Computed values

compound  space group  system  measured  method  remark  result
zircon-type CeVO₄  -  -  volume 14.62 Å³/atom (diffraction)  r²SCAN0  -  volume per atom 14.6 Å³/atom
FeB-type HfSi  Pnma  -  formation enthalpy -34 kcal/mol (298 K, listed as formation energy)  B3LYP  -  ΔH_f -0.65 eV per atom
cubic KOs₂O₆  Fd3̄m, #227  -  -  rVV10  -  magnetization M 0.00 μ_B/atom
orthorhombic Ta₂NiS₅  Cmcm, #63  -  -  r²SCAN  -  ΔH_f -1.07 eV per atom
alpha-PdSn₂  -  -  a = 6.491, c = 24.353 Å (diffraction)  vdW-DF-cx  -  a-axis lattice constant 6.507 angstrom; unit-cell edge length c 24.455 angstrom
hexagonal LaOs₂  P6₃/mmc, #194  -  -  PBE0  -  Os spin moment 0.00 Bohr magnetons
orthorhombic CsLu₇S₁₁  Cmce, #64  -  -  r²SCAN0  -  ΔH_f -2.40 eV per atom
Na3Si17  Fd-3m  -  Debye temperature 575 K (type-II clathrate, calorimetric, heat capacity)  BEEF-vdW  -  longitudinal sound velocity 7.82 km s⁻¹; shear sound velocity 4.55 km s⁻¹; Debye characteristic temperature 553 K
beta-CdTeO3  Pnma  on the r2SCAN structure  CdTeO3 (phase not stated): band gap 3.9 eV (direct)  HSE06 with spin-orbit coupling  -  calculated energy gap 3.81 eV
cubic VO  -  -  -  B3LYP  in its own antiferromagnetic order  magnetization M 0.00 μ_B/atom
monoclinic Sn₂P₂S₆  Pc, #7  at the r²SCAN equilibrium geometry  -  DD-r²SCANH with spin-orbit coupling  -  calculated energy gap 3.12 eV
α-Sn  Fd-3m  -  zone-centre LO phonon 197 cm⁻¹ (α, 300 K)  BEEF-vdW  the same as without the splitting, since it has no polar mode  ω_max(Γ) with LO-TO splitting 168 1/cm